Computed values

HSE06 run on AgZn₂S₄ (Fd-3m) finished: calculated band gap = 0.00 eV
PBEsol run on ThNF (R-3m) finished: calculated smallest direct gap = 2.194 eV; vs measured: band gap 3.0 eV (approximate experimental value)
HSE06 run on Lu₈O₈H₇F (R3m), under 5 GPa finished: calculated band gap = 4.34 eV
HSE06 run on Ag₄PdCa₅ (P4/mmm) finished: volume = 25.5 Å³ per atom
r2SCAN run on trirutile Ta₂CuO₆, -3% uniaxial strain parallel to [110] finished: magnetic moment = 0.11 μB per atom
PBEsol run on CoAl2SO8 (Cmmm) finished: magnetic moment = 0.08 μB per atom
GAM run on Au₂GeO₃ (P2₁/m) finished: density of states within about 0.4 eV of the Fermi level = 0.143 states/eV per atom
PBEsol run on Zr2Co2Li (Immm) finished: volume = 15.2 Å³ per atom
r2SCAN run on PdCs₂TeO₆ (P-3m1) finished: volume = 19.2 Å³ per atom
rev-vdW-DF2 run on HfSnPtTe6 (P3m1) finished: formation energy = -0.42 eV per atom
SevenNet-l3i5 (machine-learned potential) run on BeCd₅S₃Se₃ (P3m1) finished: volume = 26.1 Å³ per atom
LDA run on GaNiPtRh (F-43m), +1.5% biaxial strain parallel to (110) finished: magnetic moment = 0.20 μB per atom